Computed values

Calculations on polar orthorhombic Hf₀.₅Zr₀.₅O₂ (space group Pca2_1) with 6.25% of the cations replaced by Ba and 12.5% by Ta (stress-free, one quasi-random Hf13Zr13Ta4Ba2O64 cell) with r²SCAN (remark: not checked against measurements) yield an a-axis lattice constant of 5.308 Å, a cell parameter b of 5.093 Å and a unit-cell dimension along the c axis of 5.104 Å.
With HSE, we obtain for wz-Al₀.₇₅Sc₀.₂₅N alloyed with P at an anion fraction of 2.08% (stress-free, one quasi-random Al36Sc12PN47 cell) (remark: not checked against measurements) an a-axis lattice constant of 3.241 Å and a unit-cell dimension along the c axis of 5.002 Å.
Experiment gives Pb (P63/mmc) a = 3.48, c = 5.59 Å (diffraction). Calculations on hexagonal close-packed lead with RPBE (remark: the lattice has imaginary phonons at 295 K in one or more functionals) yield a cell parameter a of 3.5837 Å and a length of lattice vector c of 5.9649 Å.
With r2SCAN+rVV10, we obtain for polar orthorhombic (Pca21) Hf0.5Zr0.5O2 with La on 6.25% of the cation sites, Sc on 6.25% of the cation sites and compensating vacancies on 3.12% of the O sites (stress-free, one quasi-random Hf14Zr14La2Sc2O62 cell) (remark: not checked against measurements; the polar phase is strongly distorted) an a-axis lattice constant of 5.237 Å, a cell parameter b of 5.080 Å and a unit-cell dimension along the c axis of 5.127 Å.